Computed values

AM05 predicts that CoCO3 [R-3c] has an elastic stiffness c33 of 152 GPa, an elastic stiffness c44 of 54.3 GPa and an elastic stiffness c66 of 75.7 GPa. HSE06+D3 gives YNi2B2C [#139] an elastic stiffness c33 of 272 GPa, an elastic stiffness c44 of 71.6 GPa and an elastic stiffness c66 of 140 GPa. As measured, YNi2B2C (I4/mmm) has a C33 of 256.1 GPa (77 K, ultrasonic phase method), a C44 of 64.4 GPa (300 K, ultrasound) and a C66 of 140 GPa (77 K, ultrasonic phase method). LAK predicts that SmAlO3 [Pnma] has an elastic stiffness c33 of 408 GPa, an elastic stiffness c44 of 151 GPa and an elastic stiffness c66 of 149 GPa. r2SCAN meta-GGA predicts that cubic KNbO3 has an elastic stiffness c33 of 425 GPa, an elastic stiffness c44 of 101 GPa and an elastic stiffness c66 of 101 GPa. Measurements on it find a C44 of 90 GPa (cubic, high-temperature cubic phase). HSE06+D3 gives YBCO-124 (Ba2YCu4O8) an elastic stiffness c33 of 225 GPa, an elastic stiffness c44 of 4.8 GPa and an elastic stiffness c66 of 62.7 GPa. DFT (PBE) gives rocksalt NbN an elastic stiffness c33 of 669 GPa, an elastic stiffness c44 of 73.8 GPa and an elastic stiffness c66 of 73.8 GPa. Experiment gives it a C44 of 117 GPa (295 K, neutron scattering). SCAN predicts that Ca2N [R-3m] has an elastic stiffness c33 of 56.7 GPa, an elastic stiffness c44 of 3.5 GPa and an elastic stiffness c66 of 39.5 GPa. r2SCAN meta-GGA gives yttrium gallium garnet (Y3Ga5O12) an elastic stiffness c33 of 288 GPa, an elastic stiffness c44 of 93.9 GPa and an elastic stiffness c66 of 93.9 GPa. In the lab, it shows a C44 of 95.5 GPa (garnet, single crystal, 300 K). MS2 predicts that cubic GaSb has an elastic stiffness c33 of 81.6 GPa, an elastic stiffness c44 of 41.4 GPa and an elastic stiffness c66 of 41.4 GPa. In experiments on it, the C44 is 43.4 GPa. vdW-DF2 gives PrRu4P12 [#204] an elastic stiffness c33 of 234 GPa, an elastic stiffness c44 of 88.7 GPa and an elastic stiffness c66 of 88.7 GPa. HSE06 hybrid DFT gives Nb4AlC3 [P63/mmc] an elastic stiffness c33 of 374 GPa, an elastic stiffness c44 of 179 GPa and an elastic stiffness c66 of 168 GPa. PBE+D3 predicts that alpha-Ti [P63/mmc] has an elastic stiffness c33 of 204 GPa, an elastic stiffness c44 of 44.4 GPa and an elastic stiffness c66 of 50.4 GPa. When it is measured, the C33 is 180.7 GPa (single crystal, 300 K), the C44 is 46.7 GPa (single crystal, 300 K) and the C66 is 35.2 GPa (hexagonal, single crystal, 298 K).